Calculated properties

BaIn₆Al₂ (P4/mmm, #123) by rev-vdW-DF2 (remark: doubtful: it includes the strain energy of another functional's geometry) → E_f -0.11 eV/atom
NbMoCo₂Si₂ (Pmn2₁, #31) by PET-OMat-S (machine-learned potential) → E_f -0.62 eV/atom
Zn₆S₅Te (C2, #5) by PET-OMAD-S (machine-learned potential) → E_f -0.73 eV/atom
Ba₃GeO (I4/mcm, #140) by MACE-MPA-0 (machine-learned potential) → E_f -1.33 eV/atom
AuCu (Pm-3m, #221) by HSE06 (remark: doubtful: it includes the strain energy of another functional's geometry) → E_f -0.07 eV/atom; vs experiment: AuCu (P4/mmm): formation enthalpy = -18 kJ/mol (at 320 K, by liquid tin solution calorimetry)
PbCdSe2 (P63mc) by rSCAN (remark: doubtful: it includes the strain energy of another functional's geometry) → E_f -0.62 eV/atom
CoNi3Pt4Se16 (P1) by PBEsol (remark: doubtful: it includes the strain energy of another functional's geometry) → E_f -0.33 eV/atom
PtCu₂Al (I-4m2, #119) by SevenNet-l3i5 (machine-learned potential) → E_f -0.50 eV/atom
Mg₂HgZn₂Te₅ (Imm2, #44) by SOGGA (remark: doubtful: it includes the strain energy of another functional's geometry) → E_f -0.44 eV/atom
AgRh₅Co₆Al₄ (Cm, #8) by PET-OMat-S (machine-learned potential) → E_f -0.32 eV/atom
ZrTe₂ (C2/m, #12) by vdW-DF3-opt1 (remark: doubtful: it includes the strain energy of another functional's geometry) → E_f -0.87 eV/atom; vs experiment: ZrTe2 (P-3m1): formation enthalpy = -294.1 kJ/mol (powder, 298.15 K, fluorine combustion calorimetry)
RhCu₅ (P4/mmm, #123) by r²SCAN+SOC (remark: doubtful: it includes the strain energy of another functional's geometry) → E_f 0.04 eV/atom
BaSrPd₂P₂ (P-3m1, #164) by PBEsol → E_f -1.01 eV/atom
Ca4Mg6Zn3In (P1) by r²SCAN → E_f -0.20 eV/atom
InGaS2 (P21/m) by r²SCAN → E_f -0.63 eV/atom
Ti3SiO (Cmcm) by r²SCAN → E_f -1.61 eV/atom
X2 phase Y₂SiO₅ by r²SCAN → E_f -3.71 eV/atom; vs experiment: formation enthalpy = -2868 kJ/mol (high-temperature drop solution calorimetry)
Zr₅TaRu₈Ga₂ (P2/m, #10) by rev-vdW-DF2 (remark: doubtful: it includes the strain energy of another functional's geometry) → E_f -0.61 eV/atom
SnBiSe3 (P21/m) by r²SCAN → E_f -0.37 eV/atom
La₂Y₄LiAg₅ (I4/mmm, #139) by r²SCAN → E_f -0.26 eV/atom
RbLi2AcBiSb (C2/m) by SevenNet-l3i5 (machine-learned potential) → E_f -0.66 eV/atom
Rb₃K₂LiBi₂ (R-3m, #166) by MACE-MPA-0 (machine-learned potential) → E_f -0.37 eV/atom
Zr₂Ti₂Nb₂Ni₉ (P1, #1) by BEEF-vdW (remark: doubtful: it includes the strain energy of another functional's geometry) → E_f -0.24 eV/atom
Pd₂Al (Pnma, #62) by LDA (remark: doubtful: it includes the strain energy of another functional's geometry) → E_f -0.85 eV/atom